{"formula": "gas-phase reaction RhCp(CO)(PF3) → RhCp(CO) + PF3", "xc": "a collision-limit estimate on CCSD(T)//PBE0-D3(BJ)", "remark": "not checked against measurements; a ground state's spin is unsure", "common logarithm of an upper bound on the high-pressure-limit rate constant in s⁻¹ at 200 °C": -7.5, "common logarithm of an upper bound on the high-pressure-limit rate constant in s⁻¹ at 300 °C": -2.8, "common logarithm of an upper bound on the high-pressure-limit rate constant in s⁻¹ at 400 °C": 0.4}
{"formula": "V_O near the a-HfO2/a-In3GaZn2O8 interface", "case": "1.2 Å into the amorphous In3GaZn2O8 from interface 1, total charge +2, reaction: H in the O vacancy + H on a nearby anion → the vacancy + H2", "xc": "HISS", "remark": "one path at one site in one model; the H2 is bound to the site; not checked against measurements", "Ea (forward) [eV]": 2.74}
{"formula": "inward diffusion of N at the Mo(110) surface", "case": "the most weakly bound atom of an adsorbed layer of 5.3 N atoms/nm² (3 per cell), with the others left on the surface, from its most stable site on the surface to that up to 2.15 Å deep", "xc": "BEEF-vdW on rescaled rev-vdW-DF2 geometries", "remark": "not checked against measurements", "overall classical barrier height (ZPE excluded) [eV]": 2.27}
{"formula": "reaction Ru(cymene)(chd)(g) + 43 O3(g) → Ru(s) + 16 CO2(g) + 43 O2(g) + 11 H2O(g)", "case": "chd: 1,3-cyclohexadiene, cymene: p-cymene", "xc": "ωB97M-V with measured sublimation enthalpies", "remark": "this method missed its lab check", "change in enthalpy on reaction, ΔH, at 298 K [eV]": -173.93}
{"formula": "the gas-phase abstraction Sc(MeCp)3 + H → Sc(cyclo[C(CH2)CHCHCHCH])(MeCp)2 + H2", "xc": "transition-state theory with Eckart tunneling on PW6B95-D3(BJ)//ωB97X-D3(BJ)", "remark": "not checked against measurements", "log₁₀ of the rate coefficient in cm³ molecule⁻¹ s⁻¹ at 100 °C in the high-pressure limit": -12.5, "log₁₀ of the rate coefficient in cm³ molecule⁻¹ s⁻¹ at 200 °C in the high-pressure limit": -12.2, "log₁₀ of the rate coefficient in cm³ molecule⁻¹ s⁻¹ at 300 °C in the high-pressure limit": -11.9, "log₁₀ of the rate coefficient in cm³ molecule⁻¹ s⁻¹ at 400 °C in the high-pressure limit": -11.7}
{"formula": "non-crystalline In–Ga–Zn oxide with [In]:[Ga]:[Zn] = 5:1:6", "case": "Zn atom (bonded to 4 O; 3.14 Å from the defect) at an O vacancy holding two H (charge 0; as two H on metals; the missing O was bonded to 2 In and 1 Ga; nearest metals Ga at 1.8 Å, In at 2.1 Å, Zn at 3.0 Å, In at 3.2 Å and Zn at 3.4 Å)", "xc": "HSE06 on r2SCAN geometries", "remark": "such values missed their lab check; a learned potential made the glass; includes a lasting rearrangement of the glass", "⁶⁷Zn NMR quadrupolar coupling parameter C_Q [MHz]": 18.9}
{"formula": "amorphous In-Ga oxide (In:Ga = 1:5)", "case": "O vacancy (charge +1; the missing O was bonded to 3 Ga; nearest metals Ga at 1.8 Å, Ga at 2.2 Å, Ga at 2.2 Å, Ga at 2.7 Å and Ga at 3.4 Å)", "xc": "LAK on r2SCAN geometries", "remark": "not checked against measurements; a learned potential made the glass; this form is never the stable one in HSE06", "standard deviation of the full EPR spectrum due to In, Ga and H hyperfine splittings [mT]": 132.5, "root-mean-square width of the entire electron spin resonance spectrum arising from indium, gallium and hydrogen hyperfine interactions (neglecting the nucleus that broadens it most) [mT]": 15.0, "spin PR (fraction of the ~180-atom supercell)": 0.025}
{"formula": "atomic F adsorbed on bare Cu(100)", "case": "coverage 0.99 per nm²", "xc": "r2SCAN+rVV10", "distortion energy of the surface on adsorption [eV]": 0.09, "adsorbate-surface interaction energy E_int at the adsorbed geometry [eV]": -4.30, "Ec^nl contribution to E_ads [eV]": -0.07, "adsorption ΔZPE [eV]": 0.04, "ω_max of the adsorbate (harmonic) [1/cm]": 420}
{"formula": "added magnesium atom in amorphous SiO2 of normal density made by bond switching", "case": "charge: +2, configurational average over supercells", "xc": "DFT-r2SCAN", "remark": "the glass is a bond-switching model", "Bader charge of Mg at the transition state of migration [e]": 1.78, "saddle-point net spin moment for migration [μB]": 0, "nearest-neighbor distance of Mg at the transition state of migration [Å]": 1.97, "E_strain of the glass (transition state of migration) [eV]": 2.27}
{"formula": "hydroxylated α-cristobalite SiO2(101) with 4.9 single silanols per nm²", "case": "etch step (*NH)3SiF + CH3F(g) → (*NH)2SiF2 + *NH(CH3) (CH3F breaking the Si-N back bond; NH in place of three of the site's O neighbours), in-plane supercell area: 1.63 nm2", "xc": "ωB97M-V//r2SCAN+rVV10 with a CCSD(T) cluster correction", "remark": "r2SCAN+rVV10 missed its lab check on barriers", "activation barrier relative to the adsorbed state [eV]": 2.87, "energy of the TS referenced to the separated reactants [eV]": 2.50, "reverse barrier [eV]": 3.07}
{"formula": "a-InGaZnO4 model prepared by cooling at 3 K/ps", "case": "O atom (bonded to 2 In and 1 Zn at 1.95 to 2.09 Å), pristine structure from quench run 2", "xc": "HSE06 on r2SCAN geometries", "remark": "such values missed their lab check; a learned potential made the glass", "¹⁷O NMR quadrupolar coupling parameter C_Q [MHz]": 4.99}
{"formula": "RuAl", "sg": "Pm-3m", "case": "bound Cl–vacancy pair, with the vacancy on the Ru site,, Cl with 8 Al and 3 Ru neighbors", "xc": "PBEsol on rescaled r2SCAN geometries", "remark": "not checked against measurements", "interstitial Cl–vacancy binding energy without zero-point correction (positive = attractive) [eV]": 3.54, "zero-point-corrected vacancy binding energy E_bind of interstitial Cl (ZPE from r2SCAN, positive when binding is favorable) [eV]": 3.59}
{"formula": "Ge(111), with one H on each top Ge atom", "case": "etch step (*Ge)GeHCl2 + HF(g) → *GeH + GeHCl2F(g) (HF breaking the last Ge-Ge back bond), 1.25 nm² cell", "xc": "HSE06-D3(BJ)//r2SCAN+rVV10 with a ωB97M-V cluster correction", "remark": "r2SCAN+rVV10 missed its lab check on barriers", "activation barrier relative to the adsorbed reactants [eV]": 2.29, "ΔE‡ measured from the separated reactants [eV]": 2.06, "reverse barrier height measured from the adsorbed product state [eV]": 2.05}
{"formula": "WSi2", "sg": "I4/mmm", "case": "suspended 0.44 nm diameter [001]-oriented nanowire, W3Si6 per period, 9 atoms in total", "xc": "PBEsol on rescaled r2SCAN geometries", "remark": "partly reconstructed from the ideal cut", "N(EF) [states/(eV atom)]": 0.633}
{"formula": "one Hf atom on free-standing pristine monolayer 1T-PtS2", "case": "where it lands, in a periodic sheet of 48 atoms", "xc": "HSE06+rVV10 on r2SCAN+rVV10 geometries", "HOMO energy referenced to vacuum at the atom-bearing face [eV]": -5.62, "lowest unoccupied eigenvalue aligned to the electrostatic vacuum potential on the atom's side [eV]": -4.42}
{"formula": "gas-phase reaction cyclo[C(CH2CH3)(SiI3)CHCHCHCH] → EtCp + SiI3", "xc": "r2SCAN+rVV10//PBE0-D3(BJ)", "remark": "not checked against measurements", "298 K enthalpy of reaction [kJ/mol]": 232.0}
{"formula": "monoclinic HfO2", "sg": "P21/c", "case": "interstitial Co, net spin 2 μB at charge +1 and 1 μB at charge 0, in a metastable form at charge 0", "xc": "DD-r2SCAN", "remark": "a lower electronic state was found; the carrier changes its orbital on the way; from an extrapolated curve; such barriers missed their lab check, and real ones can be far lower", "height of the crossing point above the initial-state minimum in the configuration coordinate diagram, electron capture at q = +1 [eV]": 0.00}
{"formula": "Cu2O(100) with 5.6 bridging OH per 100 Å² (model for the native oxide on copper)", "case": "reaction RuO4 → RuO3* + O*, 1.43 nm² periodic slab model", "xc": "HSE06-D3(BJ)//r2SCAN+rVV10", "remark": "r2SCAN+rVV10 missed its lab check on barriers; a lower path may exist; a spin crossing wasn't calculated; a structure isn't fully relaxed; an electron probably moves on adsorption; its electronic state is in doubt", "activation energy from the adsorbed state [eV]": 0.82}
{"formula": "interstitial oxygen near the interface between amorphous HfO2 and the underlying amorphous SiO2", "case": "0.7 Å deep in a-SiO2 from interface 2, coordination 1 Hf + 1 Si (q = 0), 2 Hf + 1 Si (q = -2)", "xc": "TASK", "remark": "one site in one model; a metastable level in HSE06; its depth differs with its charge; the same calculation in HSE06 missed its lab check", "-1/-2 trap level above the valence band edge of amorphous HfO2 [eV]": 0.81}
{"formula": "reaction 1/2 [RhCl3]2(g) + 3/4 Si2H6(g) → Rh(s) + 3/2 SiCl2(g) + 9/4 H2(g)", "xc": "ωB97M-V with measured sublimation enthalpies", "remark": "this method missed its lab check", "change in enthalpy on reaction, ΔH, at 298 K [eV]": -2.95}
{"formula": "anatase TiO2", "sg": "I41/amd", "case": "F on O's site next to Y on Ti's site, charge 0, atom: Y with 5 O at 2.12 to 2.23 Å and 1 F at 2.25 Å, part of the defect", "xc": "HSE06 ΔSCF on r2SCAN geometries", "remark": "such values missed their lab check, which had only other elements", "Y 3d XPS chemical shift vs. Y on the Ti site (q = -1) [eV]": 0.53}
{"formula": "reaction AlCpI2* → AlI2* + (Cp)* on Al/Rh-terminated RhAl(110)", "xc": "r2SCAN+rVV10//rev-vdW-DF2", "remark": "this method puts whole depositions too far uphill; a pose with a barely broken bond is lower", "ΔE_rxn (species adsorbed separately) [eV]": 0.23}
{"formula": "uncharged 180° domain wall in an NbOI2-type monolayer of NbOBr2", "case": "at +4% strain along the metal-oxygen chain axis with the other axis held, started between two pairs of chains, two walls per 2 cells", "xc": "DFT (LDA)", "remark": "not checked against measurements; the wall may be at a saddle, and functionals differ widely", "DW energy EDW (negative if the striped state is preferred) [meV/Å]": 0.86, "polar displacement ratio u_max/u0 (peak between walls over uniform layer)": 0.99}
{"formula": "HfRuP", "sg": "P-62m", "expt.": "a = 6.414, c = 3.753 Å (powder X-ray diffraction)", "xc": "RPBE", "remark": "the lattice has imaginary phonons at 295 K in one or more functionals", "lattice parameter a [Å]": 6.4702, "lattice parameter c [Å]": 3.8105}